DFT results

According to revPBE, zinc-blende CdS (space group F-43m) has a bulk modulus K of 49 GPa. Measurements on CdS (wurtzite, P63mc) find a bulk modulus of 62.7 GPa.
According to vdW-DF2, iron pyrite (FeS2) has a spin moment at the Fe site of 0.00 μ_B.
According to vdW-DF2, CsCl-type TlBr (space group Pm-3m) has a cell volume per atom of 35.8 Å3/atom. Measurements on it find a volume of 31.52 Å³/atom (diffraction).
At the r2SCAN+rVV10 with independent particles and HSE06's gap, where absorption reaches 1 per μm level, EuGa2Se4 (space group Fddd, orthorhombic) (on the r2SCAN+rVV10 structure) shows a calculated optical gap of 2.19 eV.
At the revTPSS level, bismuth zinc oxyborate (space group Pba2, orthorhombic) shows a calculated lowest direct bandgap of 2.69 eV.
At the r2SCAN+rVV10 level, anosovite-type tantalum(V) nitride shows a lattice parameter along the a axis of 3.867 angstrom, a lattice parameter b of 10.242 angstrom and a c lattice constant of 10.273 angstrom. In the lab, it shows a = 3.893, b = 10.264, c = 10.264 Å (diffraction, on the paper's own axes).
At the HSEsol level, hexagonal nickel(II) sulfide shows a formation enthalpy of -0.78 eV/atom. Measurements on it find a formation enthalpy of -92.8 kJ/mol (NiAs type, 298 K).
According to LDA, sodium peroxide (space group P-62m, hexagonal) has a cell volume per atom of 11.5 Å3/atom. Measurements on it find a volume of 12.40 Å³/atom (diffraction).